First-principles data

When Mg3BN3 (space group P4/mmm) (+0.75% biaxial strain in the (100) plane) is calculated with WC, the atomic volume is 11.0 Å3/atom. As measured, unstrained Mg3BN3 (P63/mmc) has a volume of 12.46 Å³/atom (diffraction).
When N (space group P63/mmc) is calculated with HSE06+D3, the theoretical Eg (direct) is 9.330 eV. Experimentally, N2 (Pa-3) has an optical gap of 8.5 eV (film, 6 K, VUV absorption).
We ran MS1 on Ir₂CoAl₄ (space group P4/mmm) (same cell size and shape as Cu₂CoAl₄) and found that its DOS within ~0.2 eV of EF is 0.329 states/eV per atom, its near-EF spin polarization is 39.50 % and its maximum local spin moment is 0.738 μB.
We ran DFT-HSE06 on Pb₂Zn₂S₃Te (space group R3m) and found that its atomic volume is 28.3 Å3/atom.
We ran DFT-r2SCAN on SbAsSe (space group P4/nmm) and found that its E_form is 0.11 eV atom⁻¹.
When Au3Mg (space group I4/mmm) (-1% uniaxial strain along [001]) is calculated with DFT-r2SCAN, the mean lateral strain ε_lat is 0.452 %.
When tetrataenite (FeNi) (at a pressure of 2 GPa) is calculated with DFT-r2SCAN, the theoretical band gap is 0.00 eV.
When Pb₂HgSe₂Cl₂ (space group C2/m) is calculated with DFT-r2SCAN, the density ρ is 6.277 g/cm³, the average distance from each atom to its closest neighbor is 2.752 Å, the lattice parameter along the a axis is 14.74 Å, the b lattice parameter is 4.335 Å, the length of lattice vector c is 8.514 Å and the conventional unit cell angle β is 124.9 °.